Computed values

Crystal & Symmetry & System & Theory & Theoretical direct band gap [eV] & experiment \\
\hline
cubic SrTiO3 & Pm-3m & +1.6% uniaxial strain along [110], other dimensions held & DFT-LDA & 2.097 & unstrained SrTiO3 (cubic perovskite, Pm-3m): smallest direct gap = 3.77 eV (single crystal, 300 K, spectroscopic ellipsometry) \\